Calculated properties

Li4PCl [R-3m]; revPBE+D3(BJ) (remark: doubtful); hole mass (harmonic mean over directions) 0.530 m_e
GeSi5 [#156]; DFT-PBE; mean electron effective mass 0.28 electron masses
InGaSeTe [Fmmm]; DFT-r2SCAN; longest distance from Ga to its first shell of neighbours 2.645 Å
Mn2Sb2O5 [#164]; DFT (LDA); net magnetic moment 1.1 μB per atom
PdPtPI [P3m1], on the lattice of PdPtAsI; DFT-r2SCAN (remark: doubtful); mean Fermi velocity 3.443 10⁵ m/s
boron nitride (BN) [#194], +2% (0001) biaxial strain, out-of-plane dimension fixed; DFT (LDA); calculated smallest direct gap 3.318 eV [experimental value: BN (hexagonal (h-BN), P63/mmc): smallest direct gap 6.45 eV (film, doped, 300 K, photocurrent excitation spectroscopy)]
Ir2GeSi [#11]; DFT-r2SCAN; density of states within about 0.2 eV of the Fermi level 0.482 states/eV per atom
Cd4Zn2S3Se3 [P3m1], +1.5% biaxial strain in the (0001) plane; DFT-PBE; volume 26 Å³ per atom
rutile-type vanadium(II) fluoride, ε_biax = -1% in the (001) plane; PBE+U (remark: without LO-TO splitting); highest zone-center phonon frequency 485 cm⁻¹
Ni4GeSi [P-6m2], at 2.5 GPa; DFT-PBEsol; density of states within about 0.2 eV of the Fermi level 0.570 states/eV per atom
HfSiC2 [#186], at 2.5 GPa; DFT-PBEsol; change in volume -1.386 %
In2Ga3P3As2 [Cm], -0.75% biaxial strain in the (100) plane; PET-OMAD-S+D3(BJ) (machine-learned potential); volume 22 Å³ per atom
niobium nitride (NbN) [#109]; DFT-r2SCAN; elastic constant C33 647.0 GPa; elastic constant C44 221.6 GPa; Poisson's ratio (Hill average) 0.204; longitudinal speed of sound in a polycrystal 8.981 km/s; transverse speed of sound in a polycrystal 5.478 km/s; elastic Debye temperature 813.2 K [experimental value: NbN (hexagonal epsilon-NbN, P63/mmc): Poisson's ratio 0.272 (ceramic, 300 K, ultrasonic interferometry), longitudinal speed of sound 8.77 km/s (ceramic, 300 K, ultrasonic interferometry), transverse speed of sound 4.91 km/s (ceramic, 300 K, ultrasonic interferometry), Debye temperature 738 K (ceramic, 300 K, from elastic constants, ultrasonic interferometry)]
NiCo2Fe [#10], constrained to the FeCo2Pd lattice; optB86b-vdW; net magnetic moment 1.7 μB per atom
In2AsAlN4 [I-4]; MACE-MPA-0 (machine-learned potential); volume 14 Å³ per atom
potassium cobalt fluoride (KCoF3) [#123], ε_[100] = -1%, uniaxial; SevenNet-l3i5 (machine-learned potential); volume 14 Å³ per atom [experimental value: unstrained KCoF3 (Pm-3m): volume 13.49 Å³/atom (diffraction)]
AlGa2N3 [Cmc21]; DFT-PBEsol; static dielectric constant 10
GaIn3N4 [#8]; DFT-PBE; volume 15 Å³ per atom
Co6TiGe6 [#191]; DFT-PBEsol; volume 13 Å³ per atom
Cu4AuPd3 [#25]; EAM (force field) (remark: without LO-TO splitting); highest zone-center phonon frequency 224 cm⁻¹
Al2SeS [#31], ε_[100] = -1.6%, uniaxial; DFT-PBE; longest distance from Se to its first shell of neighbours 2.466 Å; mean transverse strain 0.335 %
layered LiCoO2 [R-3m], +4.5% uniaxial strain along [0001], other dimensions held; revPBE; energy relative to the unstrained cell 10.14 meV/atom; uniaxial stress, positive in tension 8.740 GPa
AlGa2ScO6 [#8]; DFT-PBEsol; density 4.672 g/cm³; mean distance to the nearest neighbour 1.849 Å; lattice constant a 12.47 Å; lattice constant b 3.080 Å; lattice constant c 5.840 Å; β of the conventional cell 103.0 °
MoReSe3S, freestanding sheet; DFT-PBEsol; mean distance to the nearest neighbour 2.456 Å; height between the outermost atoms 3.590 Å; lattice constant a 3.162 Å; lattice constant b 5.582 Å; mean distance from the Re site to its 6 nearest neighbours 2.471 Å
Co7Hf4Ge6 [#229], -4.5% (001) biaxial strain, out-of-plane dimension fixed; DFT-PBE; calculated band gap 0.0 eV
K2S2O4ClF [#6], ε_[100] = -3%, uniaxial; DFT (LDA) (remark: doubtful: it relaxed to a cell whose proportions differ from the given one's by over 8%); volume 17 Å³ per atom
TiGeCSi [#156]; DFT-PBEsol; lattice constant a 3.626 Å; lattice constant c 5.520 Å; density 4.243 g/cm³; mean distance to the nearest neighbour 2.056 Å
GaAuGeTe4 [#39]; PET-MAD-S 1.6 (machine-learned potential); volume 31 Å³ per atom
TaTiSiGe [#59], ε_biax = +2.4% in the (100) plane; DFT-PBE; volume 16 Å³ per atom
LuScTa2O8 [P2], +2.25% uniaxial strain along [001]; DFT-PBE; volume 13 Å³ per atom
InBN2 [#8]; MACE-MPA-0 (machine-learned potential); volume 12 Å³ per atom
B2 potassium iodide; DFT-PBEsol; calculated smallest direct gap 3.676 eV [experimental value: KI (rock salt, Fm-3m): band gap 6.34 eV (mostly low-temperature values)]